## tetragonal LaAg4Al2 (#139)
HSE06 results
near-Fermi-level density of states (DOS, window half-width ≈ 0.2 eV): 0.309 states/eV per atom

## orthorhombic Zr2Nb2CO3 (#65), on the lattice of Zr2Nb2CN3
vdW-DF3-opt2 results
near-Fermi-level density of states (DOS, window half-width ≈ 0.2 eV): 0.476 states/eV per atom

## tetragonal Mg4Ag3Ga (#123)
PBEsol results
formation enthalpy: -0.2 eV per atom

## tetragonal Mg2ScNi3 (#123)
HSE12 results
minimum optical phonon frequency ω_min at the Γ point (imaginary modes negative): 115.4 cm⁻¹

## Be2Sn2P3As (C2)
PBEsol results
minimum optical phonon frequency ω_min at the Γ point (imaginary modes negative): 90.61 cm⁻¹

## monoclinic Ba2SbNbO6 (#12)
HSE06 results
calculated smallest valence-to-conduction band gap at the same k-point: 2.244 eV

## cubic BaF2 (Fm-3m), -1.6% biaxial strain in the (110) plane
r2SCAN results
volume: 19 A^3/atom
experiment: unstrained BaF2 (Fm-3m): volume 19.86 Å³/atom (diffraction)

## tetragonal MoRh3Ga2 (#123)
r2SCAN results
near-Fermi-level density of states (DOS, window half-width ≈ 0.2 eV): 0.468 states/eV per atom